Simulation summary

| compound | space group | system | theory | result | measured |
|---|---|---|---|---|---|
| demicheleite-(Br) (BiSBr) | Pnma | - | r2SCAN+D4 | formation enthalpy -0.65 eV per atom | formation enthalpy -168.2 kJ/mol, or -0.5811 eV/atom (powder, 298 K, decomposition pressure measurements) |
| Al6Pt3Li2 | P-3m1, no. 164 | - | DFT-PBEsol | volume 14.7 Å³/atom | - |
| KSr2Cu | P-3m1 | - | DFT-PBEsol | magnetic moment per atom 0.00 μB per atom | - |
| In3Pt2 | P-3m1, no. 164 | - | DFT (r2SCAN) | volume 20.1 Å³/atom | - |
| Tl5K6Rb4Cl15 | C2/m, no. 12 | - | r2SCAN, of the electrons alone, at long wavelengths | linear birefringence 0.057; refractive index (RI) 1.800 | - |
| TiPN3 | C2/c, no. 15 | temperature: 300, grain: 20 | DFT (r2SCAN) | lattice thermal conductivity along the most conductive direction at room temperature (BTE, r2SCAN) 23.72 W m⁻¹ K⁻¹; lowest principal lattice thermal conductivity at room temperature from the phonon Boltzmann equation with r2SCAN force constants 15.43 W m⁻¹ K⁻¹; ratio of maximum to minimum directional lattice thermal conductivity at room temperature from the Boltzmann transport equation with the r2SCAN functional 1.54; direction-averaged phonon thermal conductivity of the isotopically pure crystal at room temperature from the Boltzmann transport equation with r2SCAN 19.49 W m⁻¹ K⁻¹; ⟨Γ/ω⟩ (phonon BTE, r2SCAN, 300 K) 1.0 %; ratio of coherence conductivity κc to total lattice thermal conductivity κL at room temperature (BTE with the r2SCAN functional) 3 % | - |
| Na2N4OC | R3m, no. 160 | - | hybrid DFT (HSE06) | calculated bandgap 5.11 eV | - |
| CaAgCl3 | Cmcm, no. 63 | temperature: 300 | PET-OMAD, anharmonic (SCPH), at 300 K (on a structure that the potential relaxed and DFT didn't) | mean atomic volume at room temperature by SCPH with a machine-learned force field (MLFF) 23.75 Å³/atom | - |
| ZrBeSi | P-6m2 | - | DFT (r2SCAN) | electrical resistivity of a square nanowire 8 nm wide at room temperature (r2SCAN) 60.8 micro-ohm cm | - |
| Hf2SrN3 | P-3m1, no. 164 | - | DFT (r2SCAN) | magnetic moment per atom 0.00 μB per atom | - |
| Ag2SrGeS4 | I-42m, no. 121 | - | DFT (r2SCAN) | volume 22.6 Å³/atom | - |
| SnCdGeS4 | I-4, no. 82 | - | r2SCAN+rVV10 | magnetic moment per atom 0.00 μB per atom | - |
| KGeIO6 | P312, no. 149 | - | HSE06+D3 | volume 14.2 Å³/atom | - |
| kotoite-type manganese orthoborate | - | - | r2SCAN+U | conduction-band density of states effective mass 0.48 m_0; closest approach in energy of the next band to the lowest conduction band in the vicinity of the CBM 0.88 eV; lightest principal electron mass 0.40 m_0; electron effective mass in the heaviest direction 0.54 m_0; CB to CB+1 separation ΔE at the CBM k-point 0.97 eV; valence-band DOS effective mass 12.08 m_0 | - |
| PtMgI6 | P-31m, no. 162 | - | DFT (r2SCAN) | principal EFG component Vzz at I 79.24 10²¹ V/m²; EFG asymmetry parameter η at I 0.38; ¹²⁷I NQCC 1318.3 MHz | - |
| BaSbO3Se | R-3, no. 148 | - | hybrid DFT (HSE06) | calculated direct band gap 2.25 eV | - |